{"compound": "HfWCu4", "space_group": "F-43m", "system": "on the lattice of HfWZn4", "method": "HSE06", "DOS within ~0.2 eV of E_F [states/eV per atom]": 0.457, "spin polarization ratio near the Fermi energy [%]": -44.15, "maximum site-projected spin moment [μ_B]": 2.231}
{"compound": "YRu2GeSi", "space_group": "I4mm", "system": "(001) biaxial strain, ε_∥ = +3%, ε_⊥ = 0", "method": "WC", "remark": "doubtful: the average over energy may be far from the value at the Fermi level itself, and can even change the other way", "DOS within ~0.2 eV of E_F [states/eV per atom]": 0.473}
{"compound": "Sc2HfWO", "space_group": "P4/mmm", "method": "AM05", "DOS within ~0.2 eV of E_F [states/eV per atom]": 0.575}
{"compound": "TlIrTe2", "space_group": "P-3m1", "system": "in the unit cell of KIrTe2", "method": "rSCAN", "DOS within ~0.2 eV of E_F [states/eV per atom]": 0.200, "Fermi-surface average of v_F [10⁵ m/s]": 4.085}
{"compound": "GeSSe", "space_group": "P2_1/m", "method": "rVV10", "DOS within ~0.2 eV of E_F [states/eV per atom]": 0.178, "Voigt–Reuss–Hill shear modulus [GPa]": 18.50, "isotropic Young's modulus in the Voigt–Reuss–Hill (VRH) scheme [GPa]": 47.76, "Voigt-Reuss-Hill Poisson ratio ν_VRH": 0.291}
{"compound": "BaPdZn2Ge", "space_group": "Imm2", "system": "at 2 GPa", "method": "PBEsol", "DOS within ~0.2 eV of E_F [states/eV per atom]": 0.387}
{"compound": "CaScAg2Pb2", "space_group": "P-3m1", "method": "LDA", "DOS within ~0.2 eV of E_F [states/eV per atom]": 0.529}
{"compound": "YAu2Tl", "space_group": "Fm-3m", "method": "r2SCAN", "DOS within ~0.2 eV of E_F [states/eV per atom]": 0.418, "Fermi-surface average of v_F [10⁵ m/s]": 8.874}
{"compound": "SrRh3Sn2", "space_group": "P6mm", "method": "LDA", "remark": "doubtful", "DOS within ~0.2 eV of E_F [states/eV per atom]": 0.445}
{"compound": "TaW2Mo5", "space_group": "I4/mmm", "method": "PBEsol", "DOS within ~0.2 eV of E_F [states/eV per atom]": 0.490, "Voigt–Reuss–Hill shear modulus [GPa]": 127.1, "isotropic Young's modulus in the Voigt–Reuss–Hill (VRH) scheme [GPa]": 331.4, "C11 [GPa]": 448.0, "C12 [GPa]": 223.9, "C13 [GPa]": 175.3}
{"compound": "LaPt5P", "space_group": "P4/mmm", "method": "PBEsol", "DOS within ~0.2 eV of E_F [states/eV per atom]": 0.359, "Voigt–Reuss–Hill shear modulus [GPa]": 41.81, "isotropic Young's modulus in the Voigt–Reuss–Hill (VRH) scheme [GPa]": 116.9, "C11 [GPa]": 252.1, "C12 [GPa]": 207.3, "C13 [GPa]": 131.8}
{"compound": "Nb2TaMo4", "space_group": "R3m", "method": "HSE06", "DOS within ~0.2 eV of E_F [states/eV per atom]": 0.450}
{"compound": "MoRh2Cu", "space_group": "Pmmm", "method": "mBEEF", "DOS within ~0.2 eV of E_F [states/eV per atom]": 0.551, "Fermi-surface average of v_F [10⁵ m/s]": 5.734}
{"compound": "SrMgAg2In2", "space_group": "P-3m1", "system": "under +1.5% shear between [1-100] and [0001]", "method": "PBEsol", "DOS within ~0.2 eV of E_F [states/eV per atom]": 0.428, "E_strain [meV atom⁻¹]": 0.285, "σ_shear [GPa]": 0.260}
{"compound": "TiLi", "space_group": "P4/nmm", "method": "HSE06", "DOS within ~0.2 eV of E_F [states/eV per atom]": 0.714, "Fermi-surface average of v_F [10⁵ m/s]": 3.365}
{"compound": "YCuAu2", "space_group": "P4/mmm", "method": "PBEsol", "DOS within ~0.2 eV of E_F [states/eV per atom]": 0.581, "Fermi-surface average of v_F [10⁵ m/s]": 5.891, "Voigt–Reuss–Hill shear modulus [GPa]": 21.67, "isotropic Young's modulus in the Voigt–Reuss–Hill (VRH) scheme [GPa]": 61.03, "C11 [GPa]": 139.7, "C12 [GPa]": 88.42}
{"compound": "Hf4N", "space_group": "Pm-3m", "system": "-0.75% uniaxial strain parallel to [001]", "method": "HSE06", "DOS within ~0.2 eV of E_F [states/eV per atom]": 0.771, "E_strain [meV atom⁻¹]": 0.548, "σ (uniaxial, tension positive) [GPa]": -1.360}
{"compound": "tetragonal iron hemiboride", "system": "at p = 8 GPa", "method": "HSE12s", "DOS within ~0.2 eV of E_F [states/eV per atom]": 0.257, "spin polarization ratio near the Fermi energy [%]": -39.56, "maximum site-projected spin moment [μ_B]": 3.223, "measured": "Fe2B (tetragonal CuAl2-type, I4/mcm) at ambient pressure: ordered moment = 1.9 μB (for Fe)"}
{"compound": "LaScGa2", "space_group": "P4/mmm", "system": "+1% strain along [001], no Poisson relaxation", "method": "PBEsol", "DOS within ~0.2 eV of E_F [states/eV per atom]": 0.602, "Fermi-surface average of v_F [10⁵ m/s]": 3.712, "E_strain [meV atom⁻¹]": 0.789, "σ (uniaxial, tension positive) [GPa]": 1.168}
{"compound": "ZrNbAl", "space_group": "P63/mmc", "method": "TM", "DOS within ~0.2 eV of E_F [states/eV per atom]": 0.438}
{"compound": "Ti3MoAl2", "space_group": "P4/mmm", "system": "in the unit cell of Ti3MoGa2", "method": "HISS", "DOS within ~0.2 eV of E_F [states/eV per atom]": 0.359}
{"compound": "Sr2Y", "space_group": "R-3m", "method": "r²SCAN+SOC", "DOS within ~0.2 eV of E_F [states/eV per atom]": 2.077, "Fermi-surface average of v_F [10⁵ m/s]": 1.782}
{"compound": "In3AlNAs3", "space_group": "Pmm2", "system": "at p = 2 GPa", "method": "PBEsol+D3(BJ)", "DOS within ~0.2 eV of E_F [states/eV per atom]": 0.039}
{"compound": "TaNbMoP3", "space_group": "Cm", "method": "SCAN", "DOS within ~0.2 eV of E_F [states/eV per atom]": 0.371}
{"compound": "ScZrTi2As2", "space_group": "I4mm", "system": "in the unit cell of ScZrTi2Sb2", "method": "HSE06", "DOS within ~0.2 eV of E_F [states/eV per atom]": 0.585}
{"compound": "IrPtNiSi3", "space_group": "R3m", "system": "in the unit cell of CoPtNiSi3", "method": "r²SCAN+rVV10", "DOS within ~0.2 eV of E_F [states/eV per atom]": 0.409}
{"compound": "ScCuSi", "space_group": "P-62m", "system": "in the unit cell of ScRuSi", "method": "r2SCAN", "DOS within ~0.2 eV of E_F [states/eV per atom]": 0.593}
{"compound": "CaRh4P3", "space_group": "P4/mmm", "method": "r2SCAN", "DOS within ~0.2 eV of E_F [states/eV per atom]": 0.343}
{"compound": "WTa2Mo6", "space_group": "P-31m", "method": "PBEsol", "DOS within ~0.2 eV of E_F [states/eV per atom]": 0.482}
{"compound": "BaMg2InGa", "space_group": "I4mm", "method": "r2SCAN", "DOS within ~0.2 eV of E_F [states/eV per atom]": 0.461, "direction-averaged Drude plasma frequency [eV]": 4.549, "intraband plasma frequency ω_p (E ∥ ab) [eV]": 4.157, "ω_p ∥ c [eV]": 5.247, "orientation-averaged ρλ product [10⁻¹⁶ Ω m²]": 17.96, "basal-plane ρλ [10⁻¹⁶ Ω m²]": 20.35}
{"compound": "PtPd", "space_group": "Pmmn", "method": "SCAN", "DOS within ~0.2 eV of E_F [states/eV per atom]": 1.744, "Fermi-surface average of v_F [10⁵ m/s]": 2.894}
{"compound": "ordered PbGe0.25Sn0.75", "space_group": "Cmm2", "system": "+3.6% uniaxial strain parallel to [001]", "method": "HSE06", "DOS within ~0.2 eV of E_F [states/eV per atom]": 0.134, "E_strain [meV atom⁻¹]": 4.841, "σ (uniaxial, tension positive) [GPa]": 1.177}